| compound | symmetry | case | theory | remark | result | expt. |
|---|---|---|---|---|---|---|
| W2MoVTe8 | Pmm2 | Nb substituting for W (site 1 of 2), 1 in 4 | PBEsol+DMFT | - | maximum dynamically screened moment of a d shell in the paramagnetic state 0.862 μ_B; maximum equal-time d-shell moment 2.050 μ_B | - |
| zinc(II) selenide | R3m, No. 160 | Al-on-Zn substitution (AlZn) (site 1 of 3), 1 out of 12 | r²SCAN | - | calculated widest gap in the density of states around EF 1.823 eV; calculated highest occupied to lowest unoccupied eigenvalue gap 0.000 eV | undoped ZnSe (F-43m): band gap 2.69 eV (bulk, UV-Vis absorption) |
| Mo₅Ir₄Rh(110) | P4/mmm, No. 123 | 7.7 Å slab | BEEF-vdW | - | workfunction 4.8 eV | - |
| Ga₂Al₂BAs₅ | R3m, No. 160 | Ge-on-Al substitution (GeAl) (site 2 of 2), 1 out of 8 | DFT-LDA | doubtful: it includes the strain energy of another functional's geometry | energy of substitution 1.6 eV | - |
| SnTiO3 | P-1 | Bi substituting for Sn, 1 in 6 | r²SCAN | - | calculated widest gap in the density of states around EF 2.010 eV; calculated highest occupied to lowest unoccupied eigenvalue gap 0.142 eV | undoped SnTiO3 (R-3): band gap 1.82 eV (powder, diffuse reflectance) |
| BaSr8As6 | R-3 | neutral As interstitial, 30-atom cell | GGA-PBEsol | doubtful: the moment doesn't fit the electron count, so bands are partly filled on this k-mesh | total spin magnetic moment of the cell 0.771 μ_B; maximum spin magnetic moment on a single atom 0.130 μ_B | - |
| TiPd₄(110) | I4/m, No. 87 | 8.7 Å slab | r²SCAN | - | mean nearest-neighbour distance 2.669 Å; film thickness (nucleus to nucleus) 7.594 Å; separation of the closest pair of atoms 2.640 Å | - |
| HoNi₄Au | F4̄3m, No. 216 | Fe-on-Ni substitution (FeNi), 25% Fe-doped | PBEsol+DMFT | - | maximum dynamically screened moment of a d shell in the paramagnetic state 2.431 μ_B; maximum equal-time d-shell moment 2.659 μ_B | - |
| UB₂C | Pmma, No. 51 | - | r2SCAN+D4 | - | average volume per atom 11 Å^3/atom | - |
| Hg₂Zn₄STe₅ | P1, No. 1 | Cu-on-Zn substitution (CuZn) (site 4 of 4), 1 out of 12 | PET-OMat-S+D3(BJ) (machine-learned potential) | - | energy of substitution 1.0 eV | - |
| TiTaCo₃Cu | R3m, No. 160 | neutral Ti antisite on the Ta site (TiTa), 24-atom simulation cell | r²SCAN | - | average DOS within approximately ±0.4 eV of the Fermi level 1.256 states/eV per atom | - |
| calcium tungsten oxide | C2/c, No. 15 | Zn-on-W substitution (ZnW), 1 out of 4 | GGA-PBEsol | - | energy of substitution 11.8 eV | - |
| MgCoGe(100) | P4/nmm, No. 129 | 17.3 Å slab | GGA-PBEsol | - | average DOS within approximately ±0.2 eV of the Fermi level 0.735 states/eV per atom | - |
| CaAl₂Se₄ | Cccm, No. 66 | Si-on-Al substitution (SiAl), 1 out of 12 | r2SCAN+D4 | - | energy of substitution 3.0 eV | - |
| RuPdGaAl | F4̄3m, No. 216 | - | OFR2 | - | average DOS within approximately ±0.4 eV of the Fermi level 0.362 states/eV per atom | - |
| InGa₂Al₃P₆ | R3, No. 146 | - | mBJ | - | hole effective mass mh* harmonically averaged over directions 0.389 m_0 | - |
| La₂CuAl₃ | P6₃/mmc, No. 194 | neutral vacancy on the Cu sublattice (VCu), 36-atom host supercell, chemical potentials taken from the elemental phases | SG4 | doubtful: it includes the strain energy of another functional's geometry | formation energy 1.7 eV | - |
| MgCd₄O₅(100) | I4̄, No. 82 | 15.7 Å slab | mTASK | - | valence band maximum below the vacuum level 5.2 eV | - |
| Fe2Ir5Ni2 | - | (001) film, about 11 Å thick (on the ordered crystal's own axes) | PBEsol+DMFT | not the ground state | maximum dynamically screened moment of a d shell in the paramagnetic state 2.494 μ_B; maximum equal-time d-shell moment 2.757 μ_B | - |
| Mg₂Cd₃ZnSe₆ | Cm, No. 8 | neutral vacancy on the Mg sublattice (VMg) (site 2 of 2), 36-atom simulation cell | DFT-LDA | doubtful: the moment doesn't fit the electron count, so bands are partly filled on this k-mesh | total spin magnetic moment of the cell 0.993 μ_B; maximum spin magnetic moment on a single atom 0.109 μ_B | - |
| MgCd₅Te₆(010) | Cm, No. 8 | 20.6 Å slab | r²SCAN | - | valence band maximum below the vacuum level 5.7 eV | - |
| ZnSiSb₂(110) | I4̄2d, No. 122 | 6.4 Å slab | r²SCAN | - | conduction band minimum below the vacuum level 4.9 eV | - |
| full-Heusler Ba₂AuSb | - | neutral Au antisite on the Sb site (AuSb), 32-atom simulation cell | GGA-PBEsol | doubtful: the moment doesn't fit the electron count, so bands are partly filled on this k-mesh | total spin magnetic moment of the cell 1.538 μ_B; maximum spin magnetic moment on a single atom 0.177 μ_B | - |
| Ba₂Ca₂SbBiS | I4mm, No. 107 | - | r2SCAN+SOC | - | electron effective mass m* 0.20 m_0 | - |